Calculations on tetragonal ordered Ga$_{0.5}$Al$_{0.5}$Sb$_{0.25}$As$_{0.75}$ in P$\bar{4}$m2, #115 with PBEsol (remark: doubtful) yield a mean electronic relative permittivity of 13.60 and a long-wavelength refractive index (mean over directions) of 3.688.
Calculations on orthorhombic gold lead antimonide Au$_{2}$PbSb$_{2}$ in Cmcm, #63 with optB88-vdW yield a density of states within about 0.2 eV of the Fermi level of 0.548 states/eV per atom.
With r²SCAN, we obtain for Cd6S2Se3Te in P3m1 a calculated smallest direct gap of 0.304 eV.
With PBEsol+U, we obtain for emplectite BiCuS$_{2}$ (+3.6% equibiaxial strain in (001)) a mean electron effective mass of 0.36 electron masses.
With LDA, we obtain for rutile GeO2 in P42/mnm (+1.5% shear strain between [110] and [001]) a mean electron effective mass of 0.26 electron masses.
Calculations on westerveldite (AsFe) with PBE yield a density of states within about 0.4 eV of the Fermi level of 0.560 states/eV per atom and a largest spin moment on one atom of 0.935 μB. Experimentally, it has an ordered moment of 0.5 μB (orthorhombic MnP-type, powder, for Fe, 12 K, neutron diffraction).
Calculations on orthorhombic B$_{2}$K$_{3}$O$_{6}$V in Pnnm, #58 with r²SCAN yield a largest spin moment on one atom of 1.860 μB.
With LDA, we obtain for tetragonal ordered KTa$_{0.5}$Nb$_{0.5}$O$_{3}$ in P4/mmm, #123 (remark: doubtful: it includes the strain energy of another functional's geometry) a formation energy of -2.93 eV per atom.
With LDA, we obtain for cubic Mo-Co-Al compound MoCo$_{2}$Al in Fm$\bar{3}$m, #225 (-1.5% uniaxial strain parallel to [001]) a volume of 12.0 Å³ per atom.
Calculations on In3AsSb2 in Imm2 (+0.75% biaxial strain in the (001) plane) with PET-OMAD-S (machine-learned potential) (remark: without LO-TO splitting) yield a highest zone-center phonon frequency of 206 cm⁻¹.
With PBEsol, we obtain for trigonal Al$_{2}$CGeMg in P3m1, #156 (external pressure of 3 GPa) a volume of 14.8 Å³ per atom.
With rev-vdW-DF2, we obtain for Janus SnSSe in P3m1 a formation energy of -0.35 eV per atom.
Calculations on tetragonal calcium titanium manganese oxide Ca$_{2}$TiMnO$_{6}$ in P4/mmm, #123 with r²SCAN (remark: not the ground state; doubtful) yield a density of states within about 0.2 eV of the Fermi level of 0.022 states/eV per atom and a spin polarisation near the Fermi level of -17.66 %.
Calculations on ZrMoCoSi2 in I-4m2 with MACE-MPA-0 (machine-learned potential) yield a shear modulus (Hill average) of 45.08 GPa, a Young's modulus (Hill average) of 124.7 GPa, an elastic constant C11 of 196.8 GPa, an elastic constant C12 of 168.5 GPa, an elastic constant C13 of 151.9 GPa and an elastic constant C33 of 263.4 GPa.
With rev-vdW-DF2, we obtain for Pb2Si4C3Ge3 in P3m1 (at 1.5 GPa) a volume of 17.6 Å³ per atom.
With SevenNet-l3i5 (machine-learned potential), we obtain for trigonal Ni-Pd compound NiPd in P$\bar{3}$m1, #164 a volume of 13.6 Å³ per atom.
With r²SCAN, we obtain for monoclinic Ta-W-Ag compound TaW$_{3}$Ag in Cm, #8 (external pressure of 7.5 GPa) a lattice constant a of 13.23 Å, a lattice constant b of 4.540 Å, a lattice constant c of 2.693 Å, a density of 17.40 g/cm³, a mean distance to the nearest neighbour of 2.693 Å and a shortest distance from Ag to its first shell of neighbours of 2.693 Å.
Calculations on 2H-CuInO$_{2}$ with WC yield a calculated smallest direct gap of 0.730 eV.
With PBEsol, we obtain for rhombohedral GeO$_{4}$Zr in R$\bar{3}$m, #166 a volume of 10.0 Å³ per atom. Experimentally, GeO4Zr (I41/a) has a volume of 10.41 Å³/atom (diffraction).
Calculations on Ni5Au2 in C2/m with EAM (force field) yield a shear modulus (Hill average) of 39.68 GPa and a Young's modulus (Hill average) of 108.5 GPa.
Calculations on RuRhNi in P3m1 with PET-OMat-S (machine-learned potential) yield an elastic constant C44 of 107.5 GPa, a Poisson's ratio (Hill average) of 0.275, a longitudinal speed of sound in a polycrystal of 6.044 km/s, a transverse speed of sound in a polycrystal of 3.366 km/s and an elastic Debye temperature of 474.1 K.
Calculations on rhombohedral Ni-Cu-Sn compound Ni$_{3}$Cu$_{3}$Sn$_{2}$ in R$\bar{3}$m, #166 (external pressure of 5 GPa) with r²SCAN yield a density of states within about 0.2 eV of the Fermi level of 0.422 states/eV per atom.
Calculations on orthorhombic copper bismuth fluoride CuBiF$_{4}$ in Cmmm, #65 with RPBE (remark: doubtful: it relaxed to a cell whose proportions differ from the given one's by over 8%) yield a lowest optical phonon at the zone centre (negative if imaginary) of -79.42 cm⁻¹.
Calculations on Ga4B2N3P3 in P3m1 with rev-vdW-DF2 yield a calculated band gap of 0.00 eV.
Calculations on LiFeS2O8 in C2/m (at 4 GPa) with PBEsol yield a largest spin moment on one atom of 3.781 μB. Experimentally, LiFeS2O8 (P21/c) at ambient pressure has an ordered moment of 4.33 μB (for Fe, 1.85 K, neutron powder diffraction).
With PBE, we obtain for GeSi2O6 in C2 (+1.2% biaxial strain in the (010) plane) a longest distance from Si to its first shell of neighbours of 1.648 Å and a strain normal to the (010) plane of -0.410 %.
Calculations on hexagonal ordered Ge$_{1.5}$Si$_{1.5}$N$_{4}$ in P$\bar{6}$, #174 (+1% equibiaxial strain in (0001)) with PBE yield a mean electron effective mass of 0.35 electron masses.
With r2SCAN+rVV10, we obtain for WReSe₃Te in Imm2 (remark: doubtful) a density of states within about 0.4 eV of the Fermi level of 0.305 states/eV per atom and a spin polarisation near the Fermi level of 59.04 %.
Calculations on tetragonal titanium cadmium silicide Ti$_{2}$CdSi in P4/mmm, #123 with r²SCAN yield a volume of 16.4 Å³ per atom.
Calculations on tetragonal OSiZr in P4/nmm, #129 with PBE yield a formation energy of -1.80 eV per atom.
With LDA, we obtain for tetragonal Ni-Rh-Al compound NiRhAl$_{2}$ in P4/mmm, #123 a volume of 12.2 Å³ per atom.
Calculations on Ge2SeTe in P3m1 with PBEsol yield a volume of 23.9 Å³ per atom.